Q: What does r2SCAN give for Ba2LaBiO6 in C2/m?
A: The single-particle level of the hole polaron measured from the VBM is 1.76 eV and the stabilisation energy of the self-trapped hole relative to the delocalised hole is 0.557 eV.

Q: What does HSE06 give for Ca3O7Ti2 in #36?
A: The calculated direct gap Eg^dir is 4.13 eV.
As measured, it has a band gap of 3.94 eV (single crystal, 300 K, optical absorption).

Q: What does r2SCAN give for the Al4Co2Fe(112) surface in #139?
A: The specific surface energy is 2.20 J m-2.

Q: What does r²SCAN+D4 give for nevskite (bismuth monoselenide) in #164?
A: The mean atomic volume is 30.4 Å^3/atom.
As measured, BiSe (Fm-3m) has a volume of 26.87 Å³/atom (diffraction).

Task: estimate the r2SCAN result for Pt15Se16W in #42.
Answer: mean atomic volume 21.7 Å^3/atom

Q: What does r²SCAN+rVV10 give for magnesium oxide in #216?
A: The single-particle level of the hole polaron measured from the VBM is 1.56 eV and the stabilisation energy of the self-trapped hole relative to the delocalised hole is 0.57 eV.

Q: What does PBEsol give for ScGe in Cmcm?
A: The density ρ is 5.26 g/cm3, the energy above the convex hull of competing phases is -43 meV per atom and the DOS(EF) is 0.50 per eV per atom.

Q: What does r2SCAN give for the (211) surface of BeP2 in I41/amd?
A: The specific surface energy is 0.99 J m-2.

Task: estimate the r2SCAN result for YCu6Si2 in I4/mmm.
Answer: magnetic moment 0.00 μ_B/atom

Task: estimate the r²SCANh result for As12Ga15LuP4 in #160.
Answer: calculated bandgap energy 1.80 eV

Q: What does r2SCAN give for AgAs16Be8Si4Sn3 in #82?
A: The formation energy per atom is -0.20 eV/atom.

Q: What does r2SCAN give for the CrMnZr(101) surface in #6?
A: The specific surface energy is 2.00 J m-2.

Q: What does r2SCAN give for α-copper(II) arsenate in #14?
A: The bulk modulus is 110 GPa.

Q: What does r2SCAN give for Ru3Sc5 in #193?
A: The bulk modulus is 105 GPa.

Task: estimate the r2SCAN result for interstitial H in Pr4Sn15Sr in #123 (remark: 4f moments left out).
Answer: single-atom hydrogen binding energy in the host -0.64 eV, partial atomic volume of a single added H atom 22.1 Å^3 and net spin moment change of the simulation cell after inserting one hydrogen atom 0.00 μ_B

Q: What does PBEsol give for TeZr3 in #82?
A: The density ρ is 7.52 g/cm3, the energy above the convex hull of competing phases is -22 meV per atom and the DOS(EF) is 0.79 per eV per atom.

Task: estimate the r2SCAN result for the Cu9KSi4(110) surface in #140.
Answer: specific surface energy 1.27 J m-2

Task: estimate the r²SCAN+U result for the MoO3Y(121) surface in #62 (remark: with the H2O split).
Answer: energy change upon H2O adsorption on a metal or metalloid ion -2.30 eV and adsorption energy difference (H2O minus NH3) at a metal or metalloid cation site -0.65 eV

Task: estimate the DD-RSH-CAM with spin-orbit coupling result for indium vanadate in #63.
Answer: calculated difference between the lowest direct and fundamental band gaps (E_dir − Eg) in DD-RSH-CAM 0.00 eV

Task: estimate the HSE06 result for barium zinc niobate in #164.
Answer: calculated direct gap Eg^dir 4.57 eV

Task: estimate the vdW-DF-cx result for InSbTe3 in #160.
Answer: mean atomic volume 31.0 Å^3/atom

Task: estimate the derived from HSE06, and from the study of self-trapping (r²SCAN+rVV10, with the carrier's self-interaction removed), with any spin-orbit correction result for In2S2Te in #109.
Answer: calculated energy gap, corrected for any spin-orbit coupling, minus the depth of the self-trapped hole (STH) state measured from the VBM 1.98 eV

Task: estimate the r2SCAN result for the Al4Co3Cu(001) surface in #123.
Answer: specific surface energy 1.76 J m-2

Q: What does HSE06 with spin-orbit coupling where it matters, over all directions give for O6SnTi2 in #136?
A: The conduction-band effective mass is 1.16 m₀.

Task: estimate the HSE06+D3 result for GaPS2Se2 in #5.
Answer: formation energy per atom -0.42 eV/atom

Task: estimate the r2SCAN result for MgMo3S4 in #2.
Answer: formation energy per atom -0.98 eV/atom

Task: estimate the r²SCAN+rVV10 result for Bi13O20 in #195.
Answer: density ρ 9.40 g/cm3, energy above the convex hull of competing phases 25 meV per atom and atomization energy per atom 4.04 eV/atom

Task: estimate the r2SCAN result for BeCdP4Sn2 in #82 (remark: no self-trapped carrier was found).
Answer: stabilisation energy of the self-trapped hole relative to the delocalised hole 0.00 eV

Q: What does r2SCAN give for the Ni2Pd(103) surface in #139?
A: The specific surface energy is 1.72 J m-2.

Task: estimate the r2SCAN result for the NiSi2Ti2(20-1) surface in #12 (no spin).
Answer: specific surface energy 1.97 J m-2

Task: estimate the r²SCAN0 result for O28OsSi7Y8 in #8.
Answer: magnetic moment 0.05 μ_B/atom

Task: estimate the r²SCAN+rVV10 result for LiMgInO3 in Imm2.
Answer: mean atomic volume 10.1 Å^3/atom